DFT results

| crystal | symmetry | case | lab value | theory | remark | result |
|---|---|---|---|---|---|---|
| H4MnO2Br2 | C2/m | +3% uniaxial strain along [010] | - | r2SCAN | not the ground state | maximum atom-resolved spin moment 4.545 μ_B; ΔE vs. the undeformed cell 0.669 meV/atom; longitudinal stress in uniaxial tension (+) or compression (−) 0.591 GPa |
| monoclinic V4In2O9 | C2/m, No. 12 | - | - | r2SCAN | - | maximum atom-resolved spin moment 1.130 μ_B |
| FeCo2Ni | Pmm2 | - | - | PBE | doubtful | maximum atom-resolved spin moment 2.654 μ_B |
| monoclinic manganese(II) iodide (MnI2) | C2/m, No. 12 | under uniaxial strain of +1.6% in the [010] direction | unstrained MnI2 (trigonal, P-3m1): ordered moment 4.6 μB (for Mn, 1.3 K) | LDA | - | maximum atom-resolved spin moment 4.355 μ_B; hole conductivity effective mass (directional harmonic mean) 0.643 m_0; ΔE vs. the undeformed cell 1.221 meV/atom; longitudinal stress in uniaxial tension (+) or compression (−) 0.783 GPa |
| orthorhombic Pd2NiF6 | Cmce, No. 64 | - | - | r2SCAN | - | maximum atom-resolved spin moment 1.740 μ_B |
| Lu2ScNi2 | P4/mbm | - | - | PBE | - | maximum atom-resolved spin moment 0.000 μ_B |
| tetragonal Na2MgVF8 | I-4, No. 82 | - | - | r2SCAN | - | maximum atom-resolved spin moment 0.990 μ_B |
| Hf2TiVO8 | Cm | - | - | r2SCAN | - | maximum atom-resolved spin moment 0.745 μ_B |
| triclinic sodium nickel oxide (NaNiO2) | P-1, No. 2 | lattice parameters set to NaMnO2 values | unstrained NaNiO2 (monoclinic Jahn-Teller distorted layered structure, C2/m): ordered moment 1 μB (powder, for Ni, neutron diffraction) | PBE+U | - | maximum atom-resolved spin moment 1.118 μ_B |
| monoclinic Ni3Zn3CrO8 | C2/m, No. 12 | - | - | PBE+U | - | maximum atom-resolved spin moment 2.120 μ_B |
| Cs2LiFeF6 | P-3m1 | - | - | r2SCAN | - | maximum atom-resolved spin moment 4.238 μ_B |
| NdTaO4 | P2/c | -2% biaxial strain in the (010) plane | - | PBEsol | - | maximum atom-resolved spin moment 2.806 μ_B; ⟨σ∥⟩ (tension positive) -6.384 GPa |
| CdCl2-type cobalt chloride | - | under uniaxial strain of +0.8% in the [11-20] direction | unstrained CoCl2 (rhombohedral, R-3m): ordered moment 3.1 μB (for Co, neutron diffraction) | vdW-DF-cx | - | maximum atom-resolved spin moment 2.453 μ_B; ΔE vs. the undeformed cell -0.048 meV/atom; longitudinal stress in uniaxial tension (+) or compression (−) -0.051 GPa |
| Rb2CdCoF6 | Cmmm | - | - | r2SCAN | - | maximum atom-resolved spin moment 2.760 μ_B |
| beta-HCrO2 | Pmn2_1, No. 31 | - | - | LDA | not the ground state | maximum atom-resolved spin moment 2.816 μ_B; ΔE (vs. Cmcm phase) -33.23 meV/atom |
| rutile-type iron(II) fluoride | - | - | ordered moment 3.93 μB (rutile, single crystal, for Fe, high-energy nonresonant magnetic x-ray diffraction) | PBEsol+U | - | maximum atom-resolved spin moment 3.798 μ_B |